compound; symmetry; system; method; computed E_g^dir [eV]; experiment
trigonal ordered In0.5Ga0.5Se; P-3m1; 2D sheet, 2 layers; DFT-LDA; 1.057; -
Hg2ZnTe3; -; (010) slab, about 13 Å thick ({110} on the underlying cubic axes), with S for the outermost Te; HSE06@PBE; 0.918; -
brucite MgH2O2; P-3m1; sheet, 1 layer; HSE06@PBE; 4.958; -
monoclinic ordered Hf0.5Zr0.5S2 (010) surface; P21/m; 5.6 Å film; HSE06 hybrid DFT; 1.545; -
orthorhombic ordered CdS0.5Se0.5 (100) surface; Pmn21; 8.4 Å film; HSE06@PBE; 2.317; -
rhombohedral ordered Ge0.75Si0.25 (11-20) surface; R3m; 4.0 Å film, hydrogen-capped; DFT-LDA; 2.039; -
trigonal magnesium alanate; P-3m1; 2D sheet, 3 layers; DFT-LDA; 4.552; -
orthorhombic ordered W0.5Mo0.5Se2; Pmma; 2D sheet, 2 layers; r2SCAN+rVV10; 1.512; bulk W0.5Mo0.5Se2 (alloy, P63/mmc): smallest direct gap 1.56 eV (optical absorption at room temperature)